Simulation summary

Nb2CoAl3(10-10) surface in P63/mmc, 13.3 Å thin film / hybrid DFT (HSE06) (remark: doubtful: it includes the strain energy of another functional's geometry) / surface energy σ 2.08 J/m²
Al7As4Sb3 in Imm2, neutral vacancy on the Al sublattice (V_Al) (site 1 of 4), periodic cell with 28 atoms / hybrid DFT (HSE06) (remark: doubtful: the moment doesn't fit the electron count, so bands are partly filled on this k-mesh) / calculated max. energy gap near EF 0.941 eV / calculated highest occupied to lowest unoccupied eigenvalue gap 0.000 eV / total spin moment per cell 0.750 Bohr magnetons / maximum local spin moment 0.212 Bohr magnetons [experiment: Al7As4Sb3 (alloy, F-43m): band gap 1.64 eV (film, photocurrent spectrum)]
ordered Sn0.25Ge0.75 in Cmcm / DFT (r2SCAN) / cell length a 8.356 Å / lattice parameter b 11.84 Å / unit-cell parameter c 4.170 Å / ρ_calc 5.421 g/cm3 / nearest-neighbor distance averaged over all atoms 2.499 Å / shortest distance between non-H atoms 2.459 Å
1T-TaS2 in P-3m1, Ru atom occupying a Ta lattice site (Ru_Ta), Ru doping level: 25% / rVV10 / D(E) averaged from about 0.4 eV below to about 0.4 eV above EF 0.305 states/eV per atom
VNbO4(001) surface in C2/m, 12.5 Å thin film / hybrid DFT (HSE06) / calculated band gap 2.46 eV
Pt2Pd3 in I4/mmm, neutral vacancy on the Pt sublattice (V_Pt), periodic cell with 25 atoms / r2SCAN+SOC / D(E) averaged from about 0.4 eV below to about 0.4 eV above EF 1.472 states/eV per atom
MgAu5Bi in P4/mmm, Li atom occupying an Au lattice site (Li_Au) (12-fold site), 1 out of 20 / HISS / D(E) averaged from about 0.4 eV below to about 0.4 eV above EF 0.289 states/eV per atom
BeSe in P-3m1 / HSE06+D3 / calculated band gap 3.79 eV [experiment: BeSe (F-43m): band gap 4.2 eV]
AsSeCl in P21/m / HSEsol / calculated direct band gap 1.514 eV
FeNiB in Pnma / DFT (PBEsol) / D(E) averaged from about 0.4 eV below to about 0.4 eV above EF 0.632 states/eV per atom / spin polarization P close to the Fermi level -40.52 % / maximum local spin moment 2.181 Bohr magnetons
GdCrO4, (110)-oriented slab, t ≈ 10 Å, outermost O atoms replaced with S / hybrid DFT (HSE06) / calculated band gap 0.00 eV
CoBr2 in P-3m1, sheet, 2 layers / LDA+U / maximum local spin moment 2.574 Bohr magnetons
AgCuGa4 in P4/mmm, Mg substituting for Ag, 1 in 4 / DFT (r2SCAN) / D(E) averaged from about 0.4 eV below to about 0.4 eV above EF 0.288 states/eV per atom
Sr2TaN3(001) surface in C2/c, 6.2 Å thin film / hybrid DFT (HSE06) / CBM depth below vacuum 1.98 eV
Ca2Pt3InGa4 in P-4m2, neutral Pt on the Ga site (Pt_Ga) (site 1 of 3), periodic cell with 30 atoms / HLE17 / D(E) averaged from about 0.4 eV below to about 0.4 eV above EF 0.433 states/eV per atom
LaNi2Si2 in P4/nmm, neutral Si on the Ni site (Si_Ni) (4-fold site), relative to the pure elements, supercell of 30 atoms / MACE-MPA-0 (machine-learned potential) / defect formation enthalpy ΔHf 0.52 eV
MoCr2 in Fd-3m, neutral vacancy on the Mo sublattice (V_Mo), periodic cell with 24 atoms / DFT (r2SCAN) / D(E) averaged from about 0.4 eV below to about 0.4 eV above EF 1.023 states/eV per atom
Pt3Bi2Se2 in I213, Te atom occupying a Se lattice site (Te_Se), 1 out of 8 / DFT (r2SCAN) / D(E) averaged from about 0.4 eV below to about 0.4 eV above EF 0.256 states/eV per atom
Hf3Cr3As2P in P-6 / DFT (r2SCAN) / volume per atom 15.0 Å^3/atom
Sc4CN in C2/m / DFT (r2SCAN) / D(E) averaged from about 0.4 eV below to about 0.4 eV above EF 0.582 states/eV per atom
Sc2MnCo2Al in C2/m / AM05 (remark: doubtful: it includes the strain energy of another functional's geometry) / excess enthalpy over a mechanical mixture of R-3m Sc2Mn3Al and R-3m Sc2Co3Al 5.005 meV/atom
tetragonal CuCr2O4 in I41/amd / AM05 / D(E) averaged from about 0.4 eV below to about 0.4 eV above EF 0.567 states/eV per atom / spin polarization P close to the Fermi level 98.10 % / maximum local spin moment 2.531 Bohr magnetons [experiment: ordered moment 2.61 μB (for Cr, the total of its ferrimagnetic and antiferromagnetic components, at 2 K, by neutron diffraction, on a powder)]
TaMoS3Te in P2/m, nanosheet, layer count 2 / r2SCAN+SOC / work function Φ 5.86 eV
CsScCdBr6 in P312, (11-20) surface, 10.5 Å film / hybrid DFT (HSE06) / calculated band gap 4.19 eV
KNaAu2Se2 in Amm2, neutral Au-on-K antisite, 24-atom cell, from the pure elements / DFT (r2SCAN) / defect formation enthalpy ΔHf 2.35 eV
ordered Sc0.25Ga0.125Al0.625N in Cm, neutral native Ga interstitial (Ga_i), periodic cell with 32 atoms / WC / calculated max. energy gap near EF 1.569 eV / calculated highest occupied to lowest unoccupied eigenvalue gap 0.000 eV
MgZnGa4O8 in C2/m, neutral Ga vacancy (6-fold site), 28-atom cell, from the pure elements / SevenNet-l3i5 (machine-learned potential) / defect formation enthalpy ΔHf 8.39 eV
Y2CuSe(100) surface in Cmcm, 3.9 Å thin film / DFT (r2SCAN) / work function Φ 2.82 eV
V3Cr2 in I4/mmm, W atom occupying a Cr lattice site (W_Cr), 1 out of 10 / hybrid DFT (HSE06) (remark: doubtful: it includes the strain energy of another functional's geometry) / substitutional energy -0.64 eV
Zn2GeSi2O8 in C2/m / SOGGA11-X / calculated max. energy gap near EF 6.913 eV / calculated highest occupied to lowest unoccupied eigenvalue gap 6.913 eV
TaRuNi4 in F-43m, neutral Ni vacancy, 24-atom cell / GAM / D(E) averaged from about 0.4 eV below to about 0.4 eV above EF 1.304 states/eV per atom / spin polarization P close to the Fermi level -31.44 % / total spin moment per cell 6.329 Bohr magnetons / maximum local spin moment 0.619 Bohr magnetons
ordered TaW0.5Mo0.5S4 in Imm2, As atom occupying a S lattice site (As_S) (site 4 of 4), 1 out of 16 / DFT (r2SCAN) / D(E) averaged from about 0.4 eV below to about 0.4 eV above EF 0.475 states/eV per atom